GaZnAgSe₃ in Cm, monoclinic
functional: optB86b-vdW
DOS within ~0.2 eV of EF: 0.030 states/eV per atom

Ir₂USi₂ in P4/nmm, tetragonal
functional: DFT (PBEsol)
remark: not the ground state
DOS within ~0.2 eV of EF: 1.549 states/eV per atom
spin polarisation near the Fermi level: 69.42 %
max. atomic spin moment ms: 1.129 Bohr magnetons
experiment: ordered moment = 0.1 μB (CaBe2Ge2 type, for U, neutron diffraction)

Y₄Se₃S in Pm3̄m, cubic
functional: LAK
remark: doubtful: the average over energy may be far from the value at the Fermi level itself, and can even change the other way
DOS within ~0.4 eV of EF: 0.486 states/eV per atom

NbTa₁₁Hf₄C₁₂ in R3m, rhombohedral
functional: DFT (r2SCAN)
length of lattice vector a: 6.322 angstrom
c: 30.79 angstrom

ScPd5Zn4 in P4/mmm, (110) surface, 9.0 Å film
functional: DFT (PBEsol)
DOS within ~0.2 eV of EF: 0.332 states/eV per atom

SnSi5C6 in P-4m2, neutral C vacancy (site 2 of 3), 48-atom cell
functional: hybrid DFT (HSE06)
remark: doubtful
theoretical maximum gap around the Fermi energy: 1.324 eV
net magnetic moment of the simulation cell (spin only): 0.000 Bohr magnetons

In₄Pd₃Pt in R3, rhombohedral, Co substitutional on Pd, 1 in 12
functional: hybrid DFT (HSE06)
spin polarisation near the Fermi level: -3.74 %
net magnetic moment of the simulation cell (spin only): 1.978 Bohr magnetons
max. atomic spin moment ms: 1.975 Bohr magnetons

Cu₂Sr₃Ba in C2/m, monoclinic, Pd substitutional on Cu (site 2 of 2), 1 in 12
functional: DFT (r2SCAN)
length of lattice vector a: 19.27 angstrom
b-axis lattice constant: 4.402 angstrom
c: 14.04 angstrom
average distance from the dopant site to its 2 nearest neighbors: 2.608 angstrom
change in cell volume per atom: -0.387 %

Bi3InS6 in Cmc21, neutral Bi-on-In antisite, 40-atom cell, from the pure elements
functional: r2SCAN+SOC
formation energy E_f: 1.7 eV

Bi₂Se₂Te(100) in Immm, orthorhombic, 8.5 Å film
functional: hybrid DFT (HSE06)
theoretical direct band gap: 1.656 eV
experiment: bulk Bi2Se2Te (alloy, R-3m): band gap = 0.25 eV (ARPES at 10-80 K)

Zn₄AgCu₃Hf₄Mg₄ in P4̄3m, cubic
functional: PET-OMat-S (machine-learned potential)
E_form: -0.2 eV atom⁻¹

GaIn₈ in I4/mmm, tetragonal
functional: MS-PBEl
remark: doubtful
DOS within ~0.4 eV of EF: 0.392 states/eV per atom